When H6Na2Pt [Fm-3m] is calculated with AFQMC on cohesion (against r2SCAN), the correction by AFQMC to the cohesive energy is 0.03 eV per atom.
When argutite (germanium(IV) oxide) is calculated with DFT-HSE06, the theoretical least direct gap is 3.74 eV. Experiment gives it a band gap of 4.68 eV (rutile).
We ran r2SCAN+rVV10 on Ba5Ga6O14 [Cmc21] and found that its net magnetic moment is 0.0 μB per atom.
We ran HSE06+D3 on arsenic monoselenide [P21/c] and found that its formation energy is -0.1 eV per atom. Measurements on it find a formation enthalpy of -154 kJ/mol (monoclinic, 298.15 K).
We ran DFT-r2SCAN on Mo2NiB2 [Immm] and found that its bulk modulus is 315 GPa.
We ran r2SCAN+rVV10 on H4Mg3O5 [P-3m1] and found that its density is 2.66 g/cm³, its energy above competing phases is 17 meV/atom and its cohesive energy is 4.50 eV/atom.
When paratellurite (tellurium(IV) oxide) is calculated with r2SCAN+rVV10, the volume is 15 Å³ per atom. As measured, it has a volume of 14.70 Å³/atom (diffraction).
When the (114) facet of AlFe3Ni4 [I4/mmm] is calculated with DFT-r2SCAN, the surface energy is 2.1 J/m².
We ran DFT-r2SCAN on Bi2Mg2Sr [P-3m1] and found that its volume is 32 Å³ per atom.
We ran DFT-PBEsol on C14 TiZn2 [P63/mmc] and found that its net magnetic moment is 0.4 μB per atom.
We ran r2SCAN with spin-orbit coupling in second variation on Co5Fe11 [P4/mmm] and found that its orbital moment of the most magnetic atom in r2SCAN is 0.042 μB.
We ran the RPA on formation and cohesion (on r2SCAN's orbitals) on AgCa [Cmcm] and found that its formation energy by the RPA is -0.26 eV per atom and its cohesive energy by the RPA is 2.40 eV per atom. In experiments on it, the formation enthalpy is -56 kJ/mol, or -0.29 eV per atom (by solution calorimetry).